According to DFT-LDA, Li3TbBi2 in P-3m1 has a density of states within about 0.2 eV of the Fermi level of 2.848 states/eV per atom, a spin polarisation near the Fermi level of -97.09 % and a largest spin moment on one atom of 5.760 μB. At the HSE06 hybrid DFT level, BaAl2O4 in P6322 (-0.75% uniaxial strain along [1-100]) shows a lattice constant a of 5.183 Å, a lattice constant c of 8.894 Å, a density of 4.077 g/cm³, a mean distance to the nearest neighbour of 1.907 Å, a shortest distance from Ba to its first shell of neighbours of 2.880 Å and a longest distance from Ba to its first shell of neighbours of 3.007 Å. As measured, unstrained BaAl2O4 (P63) has a density of 3.99 g/cm³. As measured, unstrained BaAl2O4 (P6322) has a = 5.224, c = 8.795 Å. At the GGA-PBEsol level, In2Se in P-3m1 (-1.5% biaxial strain in the (11-20) plane, other dimensions held) shows a density of states within about 0.2 eV of the Fermi level of 0.314 states/eV per atom, a mean Fermi velocity of 9.259 10⁵ m/s, an energy relative to the unstrained cell of 3.532 meV/atom and a mean in-plane stress, positive in tension of -1.494 GPa. At the HSE06 hybrid DFT level, V3Zn in Cmmm (remark: without LO-TO splitting) shows a top optical phonon of 241 cm⁻¹. At the vdW-DF2 level, SrRuTeO6 in P312 (at 20 GPa) (remark: without LO-TO splitting) shows a top optical phonon of 699 cm⁻¹. At the DFT-LDA level, GeNi2SiTi2 in R3m shows a volume of 14.0 Å³ per atom. At the HSE06 hybrid DFT level, CaAuAs in P-6m2 shows an energy of formation of -0.90 eV per atom. At the GGA-PBEsol level, CsLiSe in P4/nmm (remark: doubtful) shows a mean electron mass of 0.61 electron masses. According to AM05, Cu2CdGeTe4 in I-42m has a volume of 28.2 Å³ per atom. At the PET-OMAD-S (machine-learned potential) level, AsGaInSb in Pmm2 shows a shear modulus (Hill average) of 24.64 GPa, a Young's modulus (Hill average) of 63.46 GPa, a Poisson's ratio (Hill average) of 0.288, a Vickers hardness (empirical estimate) of 3.720 GPa, a longitudinal speed of sound in a polycrystal of 3.850 km/s and a transverse speed of sound in a polycrystal of 2.101 km/s. According to evGW@r²SCAN, BaI5La in C2/c has a calculated smallest direct gap of 4.829 eV. At the PET-OMat-S (machine-learned potential) level, B2CdO4 in Cccm (+0.8% strain applied along the [100] axis) shows a volume of 9.9 Å³ per atom. According to WC+SOC, GaRuSr2 in R3m has a density of states within about 0.2 eV of the Fermi level of 0.838 states/eV per atom. At the MACE-MPA-0 (machine-learned potential) level, Cd3Se4Sn in I-42m shows a volume of 32.6 Å³ per atom. According to HSE06 hybrid DFT, AsGa3PSb in Imm2 has a calculated band gap of 1.06 eV. According to r2SCAN meta-GGA, orthorhombic perovskite BiInO3 in Pna21 has a lattice constant a of 5.965 Å, a lattice constant b of 5.625 Å, a lattice constant c of 8.434 Å, a density of 8.727 g/cm³, a mean distance to the nearest neighbour of 2.157 Å and a shortest distance from In to its first shell of neighbours of 2.140 Å. In the lab, BiInO3 (Pna21) shows a = 5.955, b = 5.602, c = 8.386 Å (diffraction, on the paper's own axes). According to r2SCAN meta-GGA, BCr2In in P63/mmc has a volume of 13.3 Å³ per atom. According to r2SCAN meta-GGA, AlOZr2 in P63/mmc has an energy of formation of -1.55 eV per atom. According to r2SCAN meta-GGA, Al2Se4Te in I4/m (-3% strain along the [110] axis, no transverse cell relaxation) has a calculated band gap of 1.70 eV. According to PET-OMAD-S (machine-learned potential), ordered Sr0.25Ca0.75Ge in Cm has a volume of 25.0 Å³ per atom. At the r²SCAN+rVV10 level, AlCuRhTi in F-43m shows a volume of 13.7 Å³ per atom. According to HSE06 hybrid DFT, AlPS4 in I-4 (-1% biaxial strain in the (001) plane) has a calculated band gap of 3.52 eV. At the rVV10 level, S6Te2Zr in C2/m (-3% biaxial strain parallel to (001)) shows a volume of 23.9 Å³ per atom. At the GGA-PBEsol level, double perovskite Ba2BiErO6 shows a net moment of 0.30 μB per atom. At the r²SCAN+rVV10 level, ScNiAl2 in Cmcm shows an energy of formation of -0.69 eV per atom. According to r2SCAN meta-GGA, MgSe4Te2Zn5 in P3m1 has a hole mass (harmonic mean over directions) of 0.317 m_e. According to r2SCAN meta-GGA, Ga5Sc4Si3 in Cm (remark: doubtful: the cell and its end members may not have kept one structure) has an energy of mixing from ScSi2 and ScGa2 in the Cmcm structure of 40.10 meV/atom. According to SevenNet-0 (machine-learned potential), Sc4InN5 in Immm has a volume of 11.8 Å³ per atom. At the GGA-PBEsol level, SrMgTi2O6 in Fm-3m shows an energy of formation of -2.95 eV per atom. At the MS1 level, ordered SbSe1.5S0.5 in Cm shows a mean electron mass of 0.27 electron masses. At the GW (G0W0 from HSE06) level, ordered AlAs0.2Sb0.8 in I-4 (at 1 GPa) shows a calculated band gap of 1.88 eV. According to r2SCAN meta-GGA, KAuC2 in P42/mmc (-2.4% biaxial strain in the (001) plane) has a static permittivity of 8.3.